DFT results

compound & symmetry & case & method & remark & result & measured \\
\hline
ordered Hf$_{0.5}$Ti$_{0.5}$O$_2$ & P2$_1$/m, No. 11 & (010) surface, 7.7 Å thick film & GGA-PBEsol & - & electron affinity χ 3.6 eV & - \\
t-selenium & - & substitutional tellurium (Te$_{Se}$), with 5.56% tellurium & PBE+D3(BJ) & - & cell parameter a 4.069 angstrom; length of lattice vector c 5.177 angstrom; mean dopant-site bond length (CN = 2) 2.621 angstrom; atomic volume change ΔΩ/Ω$_0$ 1.956 % & - \\
ordered Hf$_{0.25}$Zr$_{0.75}$O$_2$ & Amm2, No. 38 & neutral oxygen vacancy (V$_{O}$) (site 4 of 6), pure-element reservoirs, 24-atom supercell & GGA-PBE & doubtful: it includes the strain energy of another functional's geometry & defect formation energy 5.9 eV & - \\
TiCrN$_2$ & P4/mmm, No. 123 & neutral nitrogen vacancy (V$_{N}$) (next to 2 Cr and 4 Ti), supercell size: 32 atoms & rSCAN & - & density of states within about 0.4 eV of the Fermi energy 0.302 states/eV per atom; spin polarization P close to the Fermi level -13.47 %; total spin moment m$_s$ of the cell 21.23 Bohr magnetons; highest spin magnetic moment among all atomic sites 2.840 Bohr magnetons & - \\
α-cristobalite silica & - & (001) surface, 7.1 Å thick film & LDA & - & electron affinity χ 4.1 eV & SiO2 (amorphous): electron affinity 0.9 eV (298 K) \\
La3LuO6 & Cm & neutral Lu interstitial, 30-atom cell, from the pure elements & LDA & - & defect formation energy 3.8 eV & - \\
β-hafnium nitride iodide & - & two-dimensional crystal, 2-layer stack & GGA-PBE & - & electron affinity χ 4.0 eV & - \\
ordered In$_{0.5}$Ga$_{0.5}$S$_{0.5}$Se$_{0.5}$ & P$\bar{6}$m2, No. 187 & neutral sulfur vacancy (V$_{S}$), supercell size: 32 atoms & r2SCAN0 & - & theoretical largest energy gap near the Fermi level 1.766 eV; theoretical energy of the lowest unoccupied state relative to the highest occupied state 1.766 eV & - \\
iron (Fe) & Fm$\bar{3}$m, No. 225 & (001) surface, 8.5 Å thick film & r²SCAN & doubtful & work function 5.0 eV & Fe (Im-3m): work function 4.67 eV ((001) face) \\
ZnSnAsSb & R3m & (11-20) surface, 4.3 Å film & r2SCAN+SOC & doubtful: it includes the strain energy of another functional's geometry & γ$_{surf}$ 0.4 J/m^2 & - \\
ordered Sc$_{0.6}$In$_{0.4}$N & C2/m, No. 12 & - & PET-OMat-S+D3(BJ) (machine-learned potential) & - & mean atomic volume 12 A^3/atom & - \\
MgScGaO$_4$ & R3m, No. 160 & neutral scandium vacancy (V$_{Sc}$), supercell size: 28 atoms & GGA-PBEsol & - & total spin moment m$_s$ of the cell 3.001 Bohr magnetons; highest spin magnetic moment among all atomic sites 0.517 Bohr magnetons & - \\
GeSb$_2$Se$_2$Te$_2$ & R3m, No. 160 & - & rev-vdW-DF2 & - & cell parameter a 4.155 angstrom; length of lattice vector c 39.73 angstrom; volumetric mass density 6.117 g/cm3; mean nearest-neighbour distance 2.888 angstrom; average interlayer distance d 13.24 angstrom & - \\
niobium diarsenide (NbAs$_2$) & I4/mmm, No. 139 & (110) surface, 7.2 Å thick film & r²SCAN & - & density of states within about 0.2 eV of the Fermi energy 0.532 states/eV per atom & - \\
TiWO$_5$ & Pmn2$_1$, No. 31 & (100) surface, 9.4 Å thick film & MACE-MPA-0 (machine-learned potential) & - & γ$_{surf}$ 0.6 J/m^2 & - \\
Mg$_2$SO & P4/mmm, No. 123 & (110) surface, 4.9 Å thick film & PBE0@PBE & - & electron affinity χ 2.1 eV & - \\